Simulation summary

MgTa2N3 [P63/mcm] | r2SCAN | formation energy from the elements: -1.40 eV per atom
triclinic Li11AuMo6O24 [P1, #1] | HSE06 | formation energy from the elements: -2.07 eV per atom
hexagonal Ti3W3C2N4 [P6_3/mmc, #194] | r2SCAN | formation energy from the elements: -1.08 eV per atom
monoclinic Zr4Ta4N11 [C2/m, #12] | r2SCAN | formation energy from the elements: -1.53 eV per atom
tetragonal Ni9Pt [P4/m, #83] | r2SCAN | formation energy from the elements: -0.03 eV per atom [experiment: Pt0.1Ni0.9 (alloy, Fm-3m): formation enthalpy = -0.0282 eV/atom (298 K, solid solution, from solid Pt and Ni)]
Ca2Pt2O7 [Fd-3m] | r2SCAN | formation energy from the elements: -1.59 eV per atom
orthorhombic Ba3Si4Te [Pnma, #62] | r2SCAN | formation energy from the elements: -0.84 eV per atom
hexagonal Y5Ge3 [P6_3/mcm, #193] | r2SCAN | formation energy from the elements: -0.93 eV per atom [experiment: formation enthalpy = -718.4 kJ/mol (298.15 K)]
cubic BiP7 [P2_13, #198] | r2SCAN | formation energy from the elements: 0.03 eV per atom
trigonal KAgGeF6 [P321, #150] | HSE06 | formation energy from the elements: -2.45 eV per atom
BaIn3Ta4O12 [R-3m] | r2SCAN | formation energy from the elements: -2.65 eV per atom
wolframite-type MgMoO4 [P2/c] | r2SCAN | formation energy from the elements: -2.48 eV per atom [experiment: MgMoO4 (C2/m): formation enthalpy = -1400.8 kJ/mol (298 K)]
tetragonal Nb4MnAlSi2 [I4/mcm, #140] | r2SCAN | formation energy from the elements: -0.51 eV per atom
MgWOsZn [F-43m] | r2SCAN | formation energy from the elements: 0.08 eV per atom
hexagonal RbTi2W3N6 [P-6m2, #187] | r2SCAN | formation energy from the elements: -0.81 eV per atom
trigonal ZrTi2N3 [P3_112, #151] | r2SCAN | formation energy from the elements: -1.88 eV per atom
hexagonal Ge2Nb9S6 [P-62m, #189] | PBEsol | formation energy from the elements: -0.90 eV per atom
tetragonal CsTb7Ni4Cu12Si14Sb2 [P4mm, #99] | r2SCAN | formation energy from the elements: -0.65 eV per atom
trigonal MgTiTeO6 [P312, #149] | PBE0 | formation energy from the elements: -2.12 eV per atom
triclinic TlLa3Mo6O24 [P1, #1] | r2SCANh | formation energy from the elements: -2.45 eV per atom
orthorhombic Cu6GaGe [Pmm2, #25] | r2SCAN | formation energy from the elements: -0.04 eV per atom
orthorhombic Mg2Rh2Hg [Cmcm, #63] | r2SCAN | formation energy from the elements: -0.33 eV per atom
tetragonal LiGdHg16Be2Se20 [P-4, #81] | HSEsol | formation energy from the elements: -0.49 eV per atom
hexagonal Eu3ClF6 [P6_3/m, #176] | r2SCAN | formation energy from the elements: -4.03 eV per atom